Simulation summary

According to GW (G₀W₀@r²SCAN), monoclinic strontium cadmium tungsten oxide Sr₂CdWO₆ [No. 14] has a calculated band gap of 5.14 eV. At the r²SCAN+rVV10 level, monoclinic gallium sesquisulfide [No. 5] shows a net moment of 0.00 μB per atom. At the HSE06 level, monoclinic Mg₇H₁₀F₄ [No. 12] (remark: without LO-TO splitting) shows a top optical phonon of 1251 cm⁻¹. At the r2SCAN level, orthorhombic Al₈Ir₂OsTiTh₂ [No. 63] shows a net moment of 0.00 μB per atom. According to time-dependent LDA, tetragonal tungsten technetium aluminum silicide W₂TcAlSi₅ [No. 129] has a main peak of electron energy loss by TDDFT of 21.8 eV. According to PBEsol, hexagonal SrPd₃Zn₂ intermetallic [No. 191] has a resistivity at 300 K of 7.3 μΩ cm. At the r2SCAN level, orthorhombic calcium cadmium antimonide Ca₂CdSb₂ [No. 36] shows an electronic permittivity of 10.98. At the r2SCAN level, orthorhombic lithium platinum oxide LiPtO₂ [No. 47] shows a net moment of 0.00 μB per atom. According to HSE06, hexagonal copper antimony ditelluride [No. 186] has a net moment of 0.00 μB per atom. According to r²SCAN+rVV10, Cu2Te2I [Immm] (wavelength: 1500, thickness: 10) has a least plasma energy over polarisations of 0.71 eV, a reflectance at 1500 nm of 70 %, a plasmonic quality −ε1/ε2 at 1500 nm of 2.67, a lightness L* of 70, a redness a* of -6 and a yellowness b* of 16. According to r2SCAN, monoclinic lead copper oxide PbCu₂O₂ [No. 15] has a mean electron mass of 0.43 electron masses. Experimentally, SrGeO3 (C2/c) has a volume of 15.91 Å³/atom (293 K, diffraction). According to r²SCAN+rVV10, triclinic strontium germanate [No. 2] has a volume of 16.0 Å³ per atom. According to HSE06, anhydrite II (calcium sulphate) has a calculated band gap of 8.09 eV. At the r2SCAN level, Na4Ti3OsO12 [P21/c] shows a volume of 10.9 Å³ per atom. At the r2SCAN level, weberite-type TaLa₃O₇ [No. 63] shows a bulk modulus of 130 GPa. At the r²SCAN, of the electrons alone, at long wavelengths level, tetragonal sodium tetrachloroiodate [No. 124] shows a refractive index of 1.928 and a birefringence of 0.605.